HSE06 predicts that ScGe2SbTe5 (P3m1, trigonal) ((0001) plane strained biaxially by +3%) (remark: doubtful: the step to a band edge, which was taken from another method's bands, may not hold here) has a calculated electronic band gap of 0.56 eV.

r2SCAN predicts that tin germanide (SnGe5) (Imm2, orthorhombic) has a calculated electronic band gap of 0.00 eV.

AM05 gives Sn2Zn3O5 (Imm2) a calculated electronic band gap of 1.65 eV.

HSE06@PBE gives rubidium potassium calcium fluoride (RbKCa2F6) (Fm-3m, cubic) (uniaxial strain ∥ [001]: +1%) a calculated electronic band gap of 8.52 eV.

PBE predicts that an atomically thin sheet of tungsten molybdenum oxide (WMoO6) (+2% in-plane biaxial strain) (remark: doubtful: the gap is so narrow that the bands may be crossed or inverted) has a calculated electronic band gap of 0.03 eV.

LDA predicts that the Pt-Co-Cu compound Pt2CoCu9 (P4/mmm, tetragonal) has a calculated electronic band gap of 0.00 eV.

LDA gives WMoS4 (P-6m2) (at 4 GPa) a calculated electronic band gap of 0.50 eV. Experiment gives WMoS4 (alloy, P63/mmc) at ambient pressure a band gap of 1.4 eV (photoluminescence at ambient conditions).

HSE06@PBE predicts that indium gallium aluminum nitride (In2GaAlN4) (P3m1, trigonal) (ordered P3m1 structure with 40% unlike-atom pairs) has a calculated electronic band gap of 1.69 eV.